First-principles data

| Crystal | Symmetry | System | Method | Remark | Result | measured |
|---|---|---|---|---|---|---|
| Zr10NiSnAs4 | I422 | - | GGA-PBE | - | formation energy from the elements -0.76 eV/atom | - |
| Ge6 Si1 Sn5 | P31m, No. 157 | - | PW91 | - | volume 28.6 Å3/atom | - |
| C5 Hf1 Nb2 Ta2 | P1, No. 1 | Cm-type ordering | GGA-PBE | - | calculated band gap 0.00 eV | - |
| Mg1 O4 Zn3 | P3m1, No. 156 | biaxial ε∥ = -1.5%, (10-10) plane | rigid-ion Morse (force field) | - | strain energy Es 2.330 meV per atom; mean biaxial stress (tension positive) -2.086 GPa | - |
| S5 Se3 W4 | Pm, No. 6 | ordered, space group Pm, 25% unlike pairs | DFT-LDA | doubtful: it includes the strain energy of another functional's geometry | E − E(Pm order, 35% unlike pairs) -1.068 meV per atom | - |
| 2H-Ge | - | - | Tersoff (force field) | - | wavenumber of the lowest-lying optical phonon at the Brillouin zone centre (negative if imaginary) 111.0 cm^-1 | - |
| WC-type MoC | - | uniaxial [0001] strain of +1%, laterally clamped | GGA-PBE | without LO-TO splitting | maximum zone-center phonon frequency (no LO-TO splitting) 579 cm^-1 | - |
| Co1 Ni1 Ru1 Ta1 | F-43m, No. 216 | - | PBE+rVV10L | - | density of states within about 0.2 eV of the Fermi energy 1.056 states/eV per atom; Fermi velocity averaged over the Fermi surface 1.624 10⁵ m/s; spin polarization near EF -75.42 %; largest local spin magnetic moment μ_spin 1.624 μ_B | - |
| Mo4 Se1 Te7 | Pm, No. 6 | - | rev-vdW-DF2 | - | formation energy from the elements -0.30 eV/atom | - |
| Ge1 Si1 | Ama2, No. 40 | applied [001]–[010] shear of +3% | GFN1-xTB (tight binding) | without LO-TO splitting | maximum zone-center phonon frequency (no LO-TO splitting) 429 cm^-1 | Si0.5Ge0.5 (diamond-type random alloy, Fd-3m): highest zone-centre phonon = 490 cm⁻¹ (film, 300 K, Raman scattering) |
| Cd2 Mg1 Se4 Zn1 | I-4, No. 82 | - | GGA-PBE | - | formation energy from the elements -0.80 eV/atom | - |
| Co1 Ni1 O2 | R-3m, No. 166 | uniaxial [0001] strain of +1.5%, laterally clamped | GGA-PBEsol | - | calculated band gap 0.00 eV | - |
| In1 N1 P1 Sc1 | P3m1, No. 156 | (0001) plane strained biaxially by +2.25%, remaining dimensions unchanged | GGA-PBE | doubtful | average ε∞ 8.996 | - |
| WMo2S6 | Cm | +1.5% uniaxial strain along [010] | PBE+D3(BJ) | - | maximum first-shell bond length around tungsten 2.413 angstrom; avg. transverse strain εT -0.328 % | - |
| La1 Lu2 O6 Y1 | P4/mmm, No. 123 | - | HSE | - | calculated Eg^dir 2.971 eV | - |
| Ag1 S2 Y1 | R-3m, No. 166 | - | GGA-PBEsol | - | static k value 26.9 | - |
| Mg1 O1 | P42/mnm, No. 136 | uniaxially strained by +2% along [001] | GGA-PBE | - | effective mass of electrons 0.35 m_0 | - |
| Cr1 Cs2 K1 O3 | P213, No. 198 | - | PBE+U | - | calculated E_CBM − E_VBM over the mesh k-points only (may exceed the true Eg, taken as 0 if below 0.1 eV) 1.30 eV | - |
| Cl1 Li4 P1 | R-3m, No. 166 | biaxial ε∥ = -1.5%, (0001) plane | vdW-DF-cx | - | strain energy Es 2.136 meV per atom; mean biaxial stress (tension positive) -1.252 GPa | - |
| AlB2P2As | I-4m2 | - | PET-OMAD-S (machine-learned potential) | - | volume 14.9 Å3/atom | - |
| Bi1 Ca4 O1 P1 | I4mm, No. 107 | biaxial ε∥ = -0.5%, (100) plane | PET-MAD-S 1.6 (machine-learned potential) | - | volume 24.1 Å3/atom | - |
| Ag1 Au1 P2 Sr2 | P-6m2, No. 187 | - | PET-OMat-S (machine-learned potential) | - | elastic tensor component C44 28.89 GPa | - |
| As3 P1 S12 Zr2 | Pm, No. 6 | - | BLYP | - | volume 31.2 Å3/atom | - |
| Al1 Ga4 In1 N6 | Cm, No. 8 | biaxial ε∥ = -1%, (010) plane | GGA-PBEsol | - | volume 11.7 Å3/atom | - |
| Al1 As6 Ga5 | Cm, No. 8 | - | GFN1-xTB (tight binding) | - | isotropic shear modulus μ (Hill approximation) 29.16 GPa; Hill-averaged Young's modulus 74.07 GPa; ν (Hill average) 0.270; empirically estimated Vickers hardness 4.404 GPa; polycrystalline P-wave velocity 4.377 km/s; polycrystalline transverse sound velocity 2.457 km/s | - |
| SnWO5 | Pm | +3.6% uniaxial strain along [001] | GGA-PBEsol | - | maximum first-shell bond length around oxygen 2.130 angstrom; avg. transverse strain εT -0.376 % | - |
| cuprite-type Ag2O | Pn-3m, No. 224 | under 2 GPa pressure | PBE+D3(BJ) | - | volume 17.4 Å3/atom | Ag2O (Pn-3m) at ambient pressure: volume = 17.50 Å³/atom (diffraction) |
| Hf2ZrCN | R3m | -1.5% biaxial strain in the (0001) plane | r²SCAN | - | density of states within about 0.2 eV of the Fermi energy 0.675 states/eV per atom; strain energy Es 8.789 meV per atom; mean biaxial stress (tension positive) -6.274 GPa | - |
| Ga1 In3 S4 | I-42m, No. 121 | - | r²SCAN | - | a-axis length 7.859 angstrom; c-axis lattice parameter 6.359 angstrom; density ρ 4.587 g/cc; avg. NN distance rNN 2.547 angstrom | - |
| In3NPAs | Imm2 | - | r²SCAN | - | formation energy from the elements -0.14 eV/atom | - |
| Ga3 In3 Se4 Te2 | - | 2D sheet | DFT-LDA | - | calculated band gap 1.63 eV | - |
| Cd1 O2 Zn1 | P3m1, No. 156 | biaxial ε∥ = +2.25%, (0001) plane | PET-OMat-S (machine-learned potential) | - | volume 15.0 Å3/atom | - |